First-principles data

Calculations on Fe₇Co₄Ni₃ intermetallic (space group P4/mmm) (under uniaxial strain of -0.75% in the [001] direction) with DFT-PBEsol yield an atomic volume of 11.0 Å^3/atom.
With revTPSS, we obtain for skutterudite rhodium triantimonide (+2.4% isotropic strain within the (001) plane) an atomic volume of 25.6 Å^3/atom. Measurements on unstrained RhSb3 (Im-3) find a volume of 24.59 Å³/atom (diffraction).
With Vashishta (force field), we obtain for SiO₂ (silica) (space group C2) an atomic volume of 17.2 Å^3/atom. Experimentally, SiO2 (P3121) has a volume of 12.56 Å³/atom (diffraction).
With DFT-PBEsol, we obtain for zirconium tantalum titanium silicide (ZrTa₂TiSi₄) (space group Pmm2) (remark: doubtful) an atomic volume of 15.8 Å^3/atom.